Simulation summary

Formula  Space group  Functional  Remark  Top optical phonon [cm-1]  experimental value
La2Si3O9  C2/m  r2SCAN  without LO-TO splitting  1040  -
CuFeO5P  Pnma, no. 62  r²SCAN+U  without LO-TO splitting  1127  -
FeCo3Se4  Cm, no. 8  r²SCAN+U  without LO-TO splitting  270  -
gamma-Zn3(PO4)2  P21/c  r2SCAN  without LO-TO splitting  1120  -
RuMgLaSrO6  Pc, no. 7  r2SCAN  without LO-TO splitting  738  -
orthorhombic K3SbS4  -  r²SCAN+rVV10  without LO-TO splitting  377  highest zone-centre phonon = 390 cm⁻¹ (powder, Raman)
MoBa2O5  P1, no. 1  r2SCAN  without LO-TO splitting  891  -
RbGeIO6  P312, no. 149  r2SCAN  without LO-TO splitting  714  -